Simulation summary

crystal & symmetry & case & theory & remark & volume per atom [Å³ per atom] & observed \\
\hline
Ru2In3Pb & Pmmm & - & MACE-MPA-0 (machine-learned potential) & - & 22.3 & - \\
wurtz-stannite Cu$_{2}$ZnSiS$_{4}$ & - & - & DFT-PBEsol & - & 17.6 & volume 18.26 Å³/atom (296 K, diffraction) \\
Na$_{9}$AsTe$_{3}$ & Pm$\bar{3}$m & - & DFT-r2SCAN & - & 29.2 & - \\
Th2NiSnN2As2 & P-4m2 & - & DFT-r2SCAN & - & 19.1 & - \\
Ti$_{3}$Ni$_{3}$GeSi$_{2}$ & Imm2 & - & DFT-PBEsol & - & 14.2 & - \\
TiS & P$\bar{6}$m2 & under 4 GPa pressure & LAK & - & 14.9 & TiS (R-3m) at ambient pressure: volume 14.86 Å³/atom (diffraction) \\
Ti$_{3}$MoSi$_{4}$ & Pmmm & - & DFT-r2SCAN & - & 14.4 & - \\
NbVCo$_{6}$ & P$\bar{6}$m2 & - & DFT-PBEsol & - & 11.0 & - \\
HfS$_{2}$O$_{6}$ & P$\bar{3}$m1 & - & optPBE-vdW & - & 15.1 & - \\
ordered In$_{0.75}$Ga$_{0.25}$As$_{0.5}$Sb$_{0.5}$ & Amm2 & (010) in-plane biaxial strain of +1% & PET-OMat-S (machine-learned potential) & - & 31.9 & - \\
Sr$_{2}$MnO$_{3}$ & C2/c & (001) in-plane biaxial strain of -1% & DFT-r2SCAN & not the ground state & 15.5 & - \\
TaV$_{2}$Ge$_{2}$ & P4/mbm & uniaxially strained by +2% along [100] & DFT (LDA) & - & 14.2 & - \\